DFT results

## monoclinic Hg<sub>11</sub>BiTe<sub>12</sub> (C2, #5)
HSE results
calculated maximum gap around the Fermi energy: 0.319 eV
calculated electronic gap between occupied and empty levels: 0.000 eV

## calcium nickel copper boride CaNi3CuB (P6/mmm), Au replacing Cu, substituted fraction x = 1/6
mBEEF results
DOS near E<sub>F</sub> (about ±0.4 eV): 0.360 states/eV per atom

## tetragonal Cs<sub>2</sub>AsF<sub>5</sub> (I4mm, #107), (100) surface plane, 13.2 Å film
HSE results
electron affinity (EA): 1.2 eV

## tetragonal MgPt<sub>8</sub> (I4/mmm, #139)
GGA-PBEsol results
min. optical phonon freq. at Γ (imag. as negative): 98.32 cm-1

## rhombohedral NiI<sub>3</sub> (R-3, #148), two-dimensional structure, 1 layer
HSE06+D3(BJ) results
remark: doubtful: it includes the strain energy of another functional's geometry
E<sub>f</sub>: -0.5 eV per atom

## tetragonal Fe<sub>4</sub>AlSi<sub>3</sub> (P4/mmm, #123), Sn replacing Al (Sn<sub>Al</sub>), 1 in 4
GGA-PBEsol results
energy of substitution: 2.6 eV

## CuAu-type NbIr
GGA-PBEsol results
atomic volume: 16 Å³ per atom
experiment: volume = 15.67 Å³/atom (diffraction)

## tetragonal Y<sub>5</sub>CuGa<sub>4</sub> (P4/mmm, #123), (110) surface plane, 7.4 Å film
HISS results
remark: doubtful: it includes the strain energy of another functional's geometry
surface formation energy: 1.1 J/m2

## tetragonal Ti<sub>2</sub>V<sub>2</sub>Ir (I4/mmm, #139), (110) surface plane, 8.6 Å film
r²SCAN results
WF: 4.6 eV

## tetragonal Ta<sub>5</sub>W<sub>4</sub>Pd (P4/mmm, #123), (101) surface plane, 12.7 Å film
SG4 results
DOS near E<sub>F</sub> (about ±0.2 eV): 0.814 states/eV per atom

## Ti<sub>2</sub>NbC, slab cut parallel to the (100) plane, about 10 Å thick (on the ordered crystal's own axes), with Cr for the outermost Ti
HSE12s results
remark: doubtful
WF: 4.3 eV

## Ba5Au2Ga (I4/mcm), neutral Au-on-Ga antisite, 32-atom cell, from the pure elements
r2SCAN+D4+SOC results
remark: doubtful: it includes the strain energy of another functional's geometry
defect formation energy: -0.6 eV

## Hf2MoGa5 (I4/mmm), neutral Ga-on-Mo antisite, 32-atom cell
HSE results
DOS near E<sub>F</sub> (about ±0.4 eV): 0.326 states/eV per atom

## trigonal Sn<sub>3</sub>PtTe<sub>8</sub> (P-3m1, #164)
MACE-MPA-0 (machine-learned potential) results
atomic volume: 30 Å³ per atom

## tetragonal Al<sub>2</sub>BP<sub>2</sub>As (I-4m2, #119)
optB86b-vdW results
CBM effective mass: 0.33 m₀

## orthorhombic ZrInSb<sub>2</sub> (Amm2, #38)
r2SCAN+SOC results
atomic volume: 25 Å³ per atom

## SrRuGe3 (I4mm), (100) surface, 8.9 Å film
MACE-MPA-0 (machine-learned potential) results
surface formation energy: 0.8 J/m2

## rhombohedral CdAt<sub>2</sub> (R-3m, #166)
rVV10 results
min. optical phonon freq. at Γ (imag. as negative): 15.63 cm-1

## tetragonal YBiO<sub>2</sub>I<sub>2</sub> (P4mm, #99)
rVV10 results
min. optical phonon freq. at Γ (imag. as negative): 48.13 cm-1

## rhombohedral Co<sub>3</sub>Al<sub>4</sub> (R-3m, #166), (0001) surface plane, 19.2 Å film
r²SCAN results
average nearest-neighbor distance: 2.404 angstrom
slab thickness d between the centres of the outermost atoms: 17.55 angstrom
smallest interatomic separation: 2.379 angstrom

## orthorhombic TiNiAl<sub>2</sub> (Cmcm, #63), (001) surface plane, 15.6 Å film
r²SCAN results
surface formation energy: 2.3 J/m2

## monoclinic Ti<sub>8</sub>C<sub>3</sub>N<sub>2</sub> (C2/m, #12), neutral C-site vacancy (V<sub>C</sub>) (site 1 of 2), 26-atom cell, from the pure elements
DFT-LDA results
remark: doubtful: it includes the strain energy of another functional's geometry
defect formation energy: 2.6 eV

## Fe5Rh (C2/m), (100) surface, 12.9 Å film
r²SCAN results
WF: 3.7 eV

## Ba3SrCu4O6 (P1)
GGA-PBEsol results
remark: doubtful
hole effective mass (harmonic mean over directions): 4.156 m₀